Calculated properties

crystal	symmetry	theory	remark	result	lab value
ThSiTe	I4/mmm	r2SCAN meta-GGA	-	shear modulus of elasticity 44 GPa; E-modulus 111 GPa	-
hexagonal CsCdCl3	-	r2SCAN+rVV10	-	calculated VBM–CBM gap 3.28 eV	optical gap 4.75 eV (optical absorption)
Sc2TcAu	Fm-3m	DFT-LDA	-	magnetization M 0.00 Bohr magnetons per atom	-
Hg2NbS2	Cmc21	r2SCAN+rVV10	-	spectral width of the hyperbolic region 0.31 eV; C* 7; CIE 1976 lightness (L*) 68; a* value 7; b* -2; smallest principal value of ħω_p 1.37 eV	-
CdZrO3	R3c	r2SCAN meta-GGA	-	calculated direct gap Eg^dir 3.21 eV	-
LiMg4AlP4	P3m1	r2SCAN meta-GGA	-	volume 18.5 A^3/atom	-
Ag3O2	R-3m	r2SCAN meta-GGA	the magnetic order is undecided	magnetization M 0.13 Bohr magnetons per atom	-
KAsS2	Cc	r2SCAN meta-GGA	-	electronic part of the relative permittivity (εel) 4.34; wavenumber of the lowest optical phonon at the Γ point 37 1/cm; highest Γ-point phonon frequency including LO–TO splitting 410 1/cm	-
SnSe2	P42/nmc	r2SCAN+rVV10	-	calculated VBM–CBM gap 0.62 eV	SnSe2 (P-3m1): band gap 1.2 eV (300 K, optical absorption)
AlB2-type VB2	-	phonons alone in PBEsol, at 300 K	-	electron MFP at 300 K 10.0 nm	-
NiBi6Br	Cm	r2SCAN+rVV10	-	volume 31.6 A^3/atom	-
Hg2SnF6	P-1	r2SCAN+rVV10	-	enthalpy of formation -2.15 eV per atom	-
L12 MgAg3	-	DFT (PBE)	-	mass density 8.02 g/cm³; decomposition energy ΔEd (compound minus competing phases) 6 meV atom⁻¹; atomization energy per atom 2.44 eV per atom; DOS at EF 0.30 per eV per atom	-
TlSbS2	C2/c	r2SCAN meta-GGA	-	volume 28.4 A^3/atom	TlSbS2 (P-1): volume 26.66 Å³/atom (diffraction)
CuIn2S3I	Cm	r2SCAN+rVV10	-	magnetization M 0.00 Bohr magnetons per atom	-
YbBi2	I4/mmm	r2SCAN+rVV10	-	calculated VBM–CBM gap 0.00 eV	-
LaSBr	P21/c	r2SCAN, of the electrons alone, at long wavelengths	-	index of refraction 2.196; birefringence magnitude 0.142	-
Tl2HfS3	P21/m	r2SCAN+rVV10	-	mass density 7.54 g/cm³; decomposition energy ΔEd (compound minus competing phases) -13 meV atom⁻¹; atomization energy per atom 4.61 eV per atom	-
NbFeIr2	P4/mmm	r2SCAN meta-GGA	-	enthalpy of formation -0.39 eV per atom	-
KAsSe2	C2/c	r2SCAN+rVV10	-	mass density 3.65 g/cm³; decomposition energy ΔEd (compound minus competing phases) 29 meV atom⁻¹; atomization energy per atom 3.03 eV per atom	-
ScTc3C	Pm-3m	r2SCAN, from the optical spectrum	-	Drude plasma frequency 5.39 eV	-
Ca3PtN	Cmcm	r2SCAN+rVV10	-	mass density 5.23 g/cm³; decomposition energy ΔEd (compound minus competing phases) 70 meV atom⁻¹; atomization energy per atom 4.38 eV per atom; DOS at EF 0.39 per eV per atom	-
Mg3ZrHg5	R3m	r2SCAN+rVV10	-	calculated VBM–CBM gap 0.00 eV	-
beta-TeI	-	r2SCAN+rVV10	-	hole effective mass in the heaviest direction 2.11 m_e; VB1–VB2 splitting at the VBM 0.24 eV; minimum energy separation to the next conduction band for states near the CBM 0.06 eV; smallest separation ΔE_min to the next band for near-edge hole states 0.13 eV	-